Calculated properties

AlN (aluminum nitride) [F-43m] by GGA-PBE → cell volume per atom 10.7 Å^3/atom; vs observed: AlN (P63mc): volume = 10.43 Å³/atom (diffraction)
NaNO2 (sodium nitrite) [Imm2] by PET-OMAD-S (machine-learned potential) → cell volume per atom 13.4 Å^3/atom; vs observed: volume = 13.92 Å³/atom (diffraction)
antifluorite Mg2Sn [Fm-3m] by r²SCAN → cell volume per atom 25.8 Å^3/atom; vs observed: volume = 25.73 Å³/atom (diffraction)
ordered In1.5Al0.5O3 [R3], (10-10) biaxial strain, ε = -2% by SevenNet-0 (machine-learned potential) → cell volume per atom 11.8 Å^3/atom
Hf4WC5 [R-3m] by GGA-PBE → cell volume per atom 11.9 Å^3/atom
HfSiO4 (hafnium silicate) [F-43m] by RPBE → cell volume per atom 24.2 Å^3/atom; vs observed: HfSiO4 (I41/amd): volume = 10.73 Å³/atom (diffraction)
ordered LiFeP0.25As0.75 [Amm2] by GGA-PBEsol → cell volume per atom 13.8 Å^3/atom
MgZn2Te3 [P3m1] by GGA-PBEsol → cell volume per atom 29.7 Å^3/atom
Si2CGe [Cm], -1% biaxial strain in the (001) plane by rVV10 → cell volume per atom 18.5 Å^3/atom
CoFe [Imma] by MACE-MPA-0 (machine-learned potential) → cell volume per atom 11.6 Å^3/atom; vs observed: CoFe (Pm-3m): volume = 11.66 Å³/atom (diffraction)
Zr4Al3C6 [P63/mmc], under 10 GPa by GGA-PBEsol → cell volume per atom 11.6 Å^3/atom
Al2NP [P3m1], (0001) biaxial strain, ε = +1.2% by RPBE → cell volume per atom 15.9 Å^3/atom
AlB2N3 [Cmcm], under 4 GPa by rev-vdW-DF2 → cell volume per atom 9.6 Å^3/atom
NiCo2Si2 [P3m1] by GGA-PBE → cell volume per atom 12.0 Å^3/atom
LaZn2 [P6/mmm] by r²SCAN → cell volume per atom 22.8 Å^3/atom; vs observed: LaZn2 (Imma): volume = 23.00 Å³/atom (diffraction)
ZnGePAs [I212121], +1% uniaxial strain parallel to [010] by GGA-PBE → cell volume per atom 22.0 Å^3/atom
B3PAsSb [P3m1] by revPBE → cell volume per atom 14.8 Å^3/atom
ordered Sr0.5Ca0.5MnBi2 [P4mm] by LDA (remark: not the ground state) → cell volume per atom 25.8 Å^3/atom
Au2PbP2 [Cmcm], (001) biaxial strain, ε = -0.75% by PET-OMAD-S (machine-learned potential) → cell volume per atom 20.4 Å^3/atom; vs observed: unstrained Au2PbP2 (Cmcm): volume = 20.64 Å³/atom (diffraction)
AlSi2O6 [C222], -2% biaxial strain in the (001) plane by GGA-PBEsol → cell volume per atom 14.9 Å^3/atom
ZnSnN2 [R3m], at 9 GPa by SevenNet-0 (machine-learned potential) → cell volume per atom 13.2 Å^3/atom
B2NP [R3m] by GGA-PBE → cell volume per atom 8.9 Å^3/atom
ordered InP0.5As0.25Sb0.25 [P-4m2], under 8 GPa by GFN1-xTB (tight binding) → cell volume per atom 25.9 Å^3/atom
InGa4AlAs6 [P3m1] by GGA-PBE → cell volume per atom 24.7 Å^3/atom
spinel ZnIn2O4 [Fd-3m], -2.4% uniaxial strain along [001] by GGA-PBE → cell volume per atom 13.2 Å^3/atom
cubic perovskite calcium zirconate by GGA-PBEsol → cell volume per atom 13.8 Å^3/atom; vs observed: volume = 12.99 Å³/atom (diffraction)
B1 sodium bromide, under 8 GPa by PET-OMAD-S+D3(BJ) (machine-learned potential) → cell volume per atom 20.1 Å^3/atom; vs observed: NaBr (Fm-3m) at ambient pressure: volume = 26.64 Å³/atom (diffraction)
CaCO3 [Pnma], -1.6% biaxial strain in the (001) plane by r²SCAN → cell volume per atom 12.4 Å^3/atom; vs observed: unstrained CaCO3 (Pnma): volume = 11.35 Å³/atom (diffraction)
TaCuAl10 [R-3], +2% uniaxial strain parallel to [0001] by rSCAN → cell volume per atom 15.8 Å^3/atom
ordered Ta0.5Nb0.5VO5 [Pm], under 5 GPa by GGA-PBE → cell volume per atom 13.6 Å^3/atom
ordered W0.5Mo0.5SSe [Cm], (100) biaxial strain, ε = +1% by PET-MAD-S 1.6+D3(BJ) (machine-learned potential) → cell volume per atom 19.6 Å^3/atom
BiVSe4 [P21/m], relaxed from P21 by PET-OMat-S (machine-learned potential) → cell volume per atom 37.5 Å^3/atom